First-principles data

ScSiGe (Cmcm, No. 63)
functional: PET-MAD-S 1.6 (machine-learned potential)
cell volume per atom: 17.6 Å3/atom

SrRh2Ga2 (Fddd)
functional: PET-OMat-S (machine-learned potential)
cell volume per atom: 21.0 Å3/atom

MgAgZn2S4 (Ama2, No. 40)
functional: HSE06
calculated energy band gap: 0.00 eV

AuSn4InSb4 (P2, No. 3), pressurized to 1.5 GPa
functional: WC
cell volume per atom: 26.4 Å3/atom

Cu7Cd (Fm-3m, No. 225), pressurized to 5 GPa
functional: HSE06
calculated energy band gap: 0.00 eV

CaEuMg4Cu4 (P-1)
functional: PET-OMat-S (machine-learned potential)
lowest Γ-point phonon frequency excluding acoustic modes (imaginary reported as negative): 53.95 cm-1

PuRu (Pm-3m, No. 221), under uniaxial strain of +2.4% in the [110] direction
functional: HSE06
remark: doubtful
net magnetic moment μ: 2.30 μB/atom

thiogallate-type CdAl2S4
functional: LDA
calculated direct gap E_g,dir: 2.848 eV
measured: band gap = 3.94 eV (single crystal, 85 K, transmittance and reflectance)

Cd3Zn2Se4Te (R3m)
functional: r2SCAN
compression modulus: 52 GPa

GaAlPAs (Cm, No. 8)
functional: HSE06@PBE
calculated direct gap E_g,dir: 2.280 eV

Mn2Ir3Zn (P4/mmm, No. 123)
functional: MACE-MPA-0 (machine-learned potential)
remark: not the ground state
cell volume per atom: 13.8 Å3/atom

AlTiPt6 (P4/mmm, No. 123)
functional: PET-MAD-S 1.6 (machine-learned potential)
remark: without LO-TO splitting
ω_max(Γ): 268 cm-1